Simulation summary

PBE predicts that ZrTaGe₂ in R-3m has a frequency of the lowest Γ-point optical mode (negative values denote imaginary frequencies) of 122.2 1/cm.
PBE predicts that zinc blende AlSb (+1.8% shear strain between [001] and [110]) has an effective mass of electrons of 0.17 m_e. Experimentally, unstrained AlSb (F-43m) has an electron mass of 0.3 m_e (approximate).
PBE gives Nb₂GaC MAX phase in P6₃/mmc an electronic DOS in a window of about ±0.2 eV centered on the Fermi energy of 0.428 states/eV per atom.
MACE-MPA-0 (machine-learned potential) gives NbMo in P4/nmm (2 + 2 superlattice) a modulus of rigidity (Hill average) of 65.99 GPa, a Hill-averaged Young's modulus of 181.6 GPa, a ν_VRH of 0.376, an aggregate compressional wave velocity V_P of 5.965 km/s, a shear sound speed (polycrystalline) of 2.662 km/s and a Debye temperature derived from elastic moduli of 348.9 K. In experiments on Nb0.5Mo0.5 (alloy, bcc, Im-3m), the Debye temperature is 380 K (calorimetric).
PET-OMAD-S (machine-learned potential) predicts that defect chalcopyrite CdGa2S4 in I-4 has a bulk modulus of 40 GPa.
LDA predicts that CsCl-type ZrOs (remark: doubtful) has an average Fermi velocity of 7.162 10⁵ m/s.
PBEsol predicts that RuRhAgTi in F-43m has a volume of 14.6 Å^3/atom.
PBEsol gives InBNP in P3m1 a unit-cell edge length a of 3.340 Å, a c-axis lattice parameter of 5.677 Å, a density ρ of 5.167 g/cc and an average nearest-neighbour interatomic distance of 1.815 Å.
PET-OMAD-S (machine-learned potential) predicts that ordered In₀.₇₅Al₀.₂₅Sb in P-4m2 (remark: without LO-TO splitting) has a top zone-centre optical mode of 304 1/cm.
r2SCAN gives TiMoC in P3m1 a frequency of the lowest Γ-point optical mode (negative values denote imaginary frequencies) of 173.6 1/cm.
PBEsol predicts that YB₆ in Pm-3m has a volume of 9.7 Å^3/atom.
PET-OMAD-S (machine-learned potential) gives ordered Ga₀.₂₅Al₀.₇₅As in R3m a bulk modulus of 66 GPa.
PBEsol gives Ga2AlAs3 in P3m1 a modulus of rigidity (Hill average) of 42.01 GPa, a Hill-averaged Young's modulus of 105.2 GPa, a ν_VRH of 0.252, an estimated Vickers hardness (empirical correlation) of 6.344 GPa and an aggregate compressional wave velocity V_P of 5.164 km/s.
PBEsol gives zinc blende GaP in F-43m (+1.6% biaxial strain in the (001) plane) a ν_VRH of 0.229, an aggregate compressional wave velocity V_P of 6.019 km/s, a shear sound speed (polycrystalline) of 3.569 km/s and a Debye temperature derived from elastic moduli of 430.4 K. When unstrained GaP (F-43m) is measured, the Poisson's ratio is 0.31 (single crystal), the longitudinal speed of sound is 6.33 km/s and the transverse speed of sound is 3.75 km/s. When unstrained GaP (cubic, F-43m) is measured, the Debye temperature is 445 K (300 K).
GW (G0W0@PBE) predicts that rock salt MgSe has a theoretical lowest direct band-gap energy E_dir of 3.913 eV. Measurements on MgSe (zinc blende, F-43m) find a band gap of 4.05 eV (300 K).
GW (G0W0@PBEsol) gives InAlO₃ in R3m (-1.5% biaxial strain in the (0001) plane) a theoretical E_g of 4.27 eV.
PBE+D3 predicts that B₂NP in Cm (-0.75% uniaxial strain along [010]) has a volume of 9.6 Å^3/atom.
PBEsol predicts that ordered Rb₀.₇₅K₀.₂₅Br in Pm-3m has a density ρ of 3.271 g/cc, an average nearest-neighbour interatomic distance of 3.392 Å, a unit-cell edge length a of 6.784 Å, a mean bond length at the K site for 6-fold coordination of 3.392 Å and a mean bond length at the Rb site for 6-fold coordination of 3.392 Å.
PBE0 predicts that ε-FeSi (at 16 GPa) (remark: doubtful) has a theoretical lowest direct band-gap energy E_dir of 1.840 eV. Experimentally, FeSi (P213) at ambient pressure has a smallest direct gap of 0.08 eV (single crystal, 4.2 K, infrared reflectivity and THz spectroscopy).
PET-OMat-S (machine-learned potential) predicts that TiSiC2 in P-4m2 has a ΔE_f of -0.04 eV atom⁻¹.
PBEsol gives Ga₂ScN₃ in I-4m2 an orientationally averaged effective hole mass (harmonic average) of 0.975 m_e, a modulus of rigidity (Hill average) of 63.18 GPa, a Hill-averaged Young's modulus of 168.6 GPa, a C11 of 306.4 GPa and a C12 of 64.13 GPa.
PBEsol predicts that CuPt-ordered In₀.₅Ga₀.₅As in R3m has a modulus of rigidity (Hill average) of 32.11 GPa, a Hill-averaged Young's modulus of 81.81 GPa, a C11 of 106.7 GPa, a C12 of 38.35 GPa, a C13 of 32.96 GPa and a C33 of 121.0 GPa.
PET-MAD-S 1.6 (machine-learned potential) gives GaAl₂PN₄ in I-42m (remark: doubtful: it relaxed to a cell whose proportions differ from the given one's by over 8%) a ΔE_f of -0.77 eV atom⁻¹.
LDA predicts that Cd₂BeSe₃ in I-4m2 has an effective mass of electrons of 0.11 m_e.